Simulation summary

When AlSb (space group Cmcm) (-1.5% uniaxial strain along [010]) is calculated with PET-OMat-S (machine-learned potential), the V/N is 24 Å^3/atom. Experiment gives unstrained AlSb (F-43m) a volume of 28.86 Å³/atom (diffraction).

When perovskite SrCoO$_3$ is calculated with DFT (PBEsol), the V/N is 11 Å^3/atom. In the lab, it shows a volume of 11.23 Å³/atom (diffraction).

When ordered TiSi$_{0.5}$Ge$_{0.5}$ (space group C2/m) ((010) in-plane biaxial strain of -3.6%) is calculated with DFT (PBEsol), the V/N is 14 Å^3/atom.

We ran DFT (PBEsol) on Li$_6$CSe (space group P$\bar{6}$m2) (under an applied pressure of 12 GPa) (remark: doubtful) and found that its V/N is 11 Å^3/atom.

When ReSSe (space group P$\bar{3}$m1) is calculated with r²SCAN+D3(BJ), the V/N is 19 Å^3/atom.

We ran PET-MAD-S 1.6 (machine-learned potential) on TiSi2-type TiGe$_2$ and found that its V/N is 16 Å^3/atom. When TiGe2 (Fddd) is measured, the volume is 15.97 Å³/atom (diffraction).

We ran rev-vdW-DF2 on WTaSe$_2$Te$_2$ (space group P$\bar{6}$m2) and found that its V/N is 24 Å^3/atom.

We ran PW91 on HfRuSe₄ (space group P4/mmm, tetragonal) and found that its V/N is 21 Å^3/atom.

We ran SevenNet-0 (machine-learned potential) on Fe$_3$Co$_2$Ni$_7$ (space group P$\bar{4}$m2) ((001) in-plane biaxial strain of +2.4%) and found that its V/N is 11 Å^3/atom.

We ran DFT (PBEsol) on TaSbO5 (space group I4mm) and found that its V/N is 18 Å^3/atom.

We ran DFT (PBE) on Li$_8$HfO$_6$ (space group R$\bar{3}$) and found that its V/N is 9 Å^3/atom.

We ran DFT (PBE) on NaLiB$_2$O$_4$ (space group I$\bar{4}$) (-2.4% [110] uniaxial strain) and found that its V/N is 8 Å^3/atom.

We ran DFT (PBEsol) on Ba$_2$SnTiO$_6$ (space group Fm$\bar{3}$m) and found that its V/N is 13 Å^3/atom.

We ran DFT (r2SCAN) on orthorhombic MgSiN2 (space group Pna21) (+2.4% uniaxial strain along [010]) and found that its V/N is 11 Å^3/atom.

We ran PET-OMAD-S+D3(BJ) (machine-learned potential) on CdI2-type HfSe$_2$ (under an applied pressure of 4 GPa) and found that its V/N is 21 Å^3/atom.

When MoSiC$_2$ (space group P3m1) (+3% [0001] uniaxial strain) is calculated with DFT (LDA), the V/N is 11 Å^3/atom.

We ran r²SCAN+rVV10 on Ti3Mo3Co7 (space group R3m) and found that its V/N is 12 Å^3/atom.

We ran DFT (PBE) on ordered Na$_{0.4}$Li$_{0.6}$F (space group I4/mmm) ((001) in-plane biaxial strain of -3%) and found that its V/N is 10 Å^3/atom.

When Hf$_2$CuAl (space group P3m1) is calculated with DFT (r2SCAN), the V/N is 18 Å^3/atom.

We ran PBEsol+D3(BJ) on zincblende SnC (space group F$\bar{4}$3m) (+1.6% [110] uniaxial strain) and found that its V/N is 16 Å^3/atom.

We ran SevenNet-0 (machine-learned potential) on AgIn$_2$N (space group P4/mmm) and found that its V/N is 24 Å^3/atom.

When zinc-blende GaAs (space group F-43m) (+3% uniaxial strain along [110]) is calculated with DFT (LDA), the V/N is 23 Å^3/atom. Experimentally, unstrained GaAs (F-43m) has a volume of 22.59 Å³/atom (diffraction).

We ran DFT (LDA) on ordered CoGe$_{0.5}$Si$_{0.5}$ (space group Pmn2$_1$) (remark: doubtful) and found that its V/N is 12 Å^3/atom.

We ran PW91 on RuNi (space group P4/mmm) and found that its V/N is 12 Å^3/atom.